First-principles data

Within PET-MAD-S 1.6 (machine-learned potential), Mg2SnCdSe4 (C2/m) is found to have a formation energy of -0.96 eV/atom.

cubic NbO₆PbTi₂ (#225) (at 8 GPa) was studied in DFT (r2SCAN) (remark: doubtful: a missing or small moment may come from starting with too little spin, or none), where its magnetic moment equals 0.00 μB/atom.

rhombohedral AgCu (#166) was studied in hybrid DFT (HSE06), where its density of states within about 0.2 eV of the Fermi level equals 0.230 states/eV per atom and its mean Fermi velocity equals 15.36 10⁵ m/s.

hanawaltite (Cl₂Hg₇O₃) (+2% biaxial strain in the (001) plane, other dimensions held) was studied in hybrid DFT (HSE06) (remark: without LO-TO splitting), where its highest zone-center phonon equals 565 cm-1.

Within DFT (r2SCAN), orthorhombic AsB₇N₃P₃ (#44) (+2.4% uniaxial strain along [001]) is found to have a volume of 9.4 Å³/atom.

cubic Ba₂MoO₆Sr (#225) was studied in DFT (r2SCAN), where its lowest optical phonon at the zone centre (negative if imaginary) equals -139.9 cm⁻¹.

Within hybrid DFT (HSE06), tetragonal MgO₄W (#88) is found to have a volume of 11.0 Å³/atom. When MgO4W (P2/c) is measured, the volume is 10.98 Å³/atom (diffraction).

tetragonal HNaO (#129) was studied in r2SCAN+D3(BJ), where its volume equals 9.7 Å³/atom. Experiment gives HNaO (P21/m) a volume of 10.98 Å³/atom (diffraction).

Within MACE-MPA-0 (machine-learned potential), orthorhombic Cu₂Se₃ (#63) (remark: doubtful: it includes the strain energy of another functional's geometry) is found to have a formation energy of -0.02 eV/atom.

orthorhombic PSbSiZn (#24) was studied in MACE-MPA-0 (machine-learned potential), where its formation energy equals -0.09 eV/atom.

ZrSi3C4 (Amm2) was studied in GFN1-xTB (tight binding) (remark: doubtful), where its hole mass (harmonic mean over directions) equals 5.473 m_e.

Within SCAN, a free-standing 2D crystal of ReSe₄W is found to have a density of states within about 0.2 eV of the Fermi level of 0.425 states/eV per atom.

SrIrPb (P4/nmm) (at 4 GPa) was studied in BLYP, where its density of states within about 0.2 eV of the Fermi level equals 0.544 states/eV per atom.

Within SCAN+rVV10, orthorhombic Ir₅Ni (#65) (+2% biaxial strain in the (001) plane) is found to have a density of states within about 0.2 eV of the Fermi level of 1.196 states/eV per atom.

Within MS0, tetragonal Co₄Ni (#139) (on the lattice of NiCu4) is found to have a density of states within about 0.2 eV of the Fermi level of 0.740 states/eV per atom, a spin polarisation near the Fermi level of -57.01 % and a largest spin moment on one atom of 1.794 μB.

Within SevenNet-0 (machine-learned potential), rhombohedral Ag₃AuCaIn₂Mg (#160) (R3m order with 17% unlike pairs) (remark: doubtful: the cells may differ in a second way, such as a distortion that only some of them made, so their differences needn't come from the stated change) is found to have an energy relative to the Cm order of -10.39 meV/atom.

tetragonal C₄LaNi₂ (#141) was studied in PBEsol+DMFT, where its calculated band gap equals 0.00 eV.

Within HSE06+D3(BJ), trigonal SSe₅Te₄Ti₅ (#156) (on the lattice of Hf5SSe5Te4) is found to have a calculated band gap of 0.00 eV.

trigonal Br₆CdSn (#147) was studied in DFT (r2SCAN), where its volume equals 32.3 Å³/atom.

Within DFT (LDA), rhombohedral Al₄CdSb₄Se (#160) (+1.2% uniaxial strain along [11-20]) is found to have a hole mass (harmonic mean over directions) of 0.176 m_e.

Li2MnCl4 (I-4) was studied in PBEsol+SOC, where its largest spin moment on one atom equals 4.380 μB and its largest orbital moment on one atom, in size equals 0.003 μB.

monoclinic Se₂Sn (#14) was studied in HSE06+D3, where its volume equals 32.9 Å³/atom. Experiment gives Se2Sn (P-3m1) a volume of 25.64 Å³/atom (diffraction).

Within DFT-PBEsol, orthorhombic BeCu₂PbSe₄ (#40) is found to have a density of states within about 0.4 eV of the Fermi level of 0.407 states/eV per atom.

tetragonal CuGa₂Rh₄Zn (#123) (P4/mmm order with 67% unlike pairs) was studied in SOGGA (remark: doubtful: it includes the strain energy of another functional's geometry), where its energy relative to the P4/mmm order with 100% unlike pairs equals 19.74 meV/atom.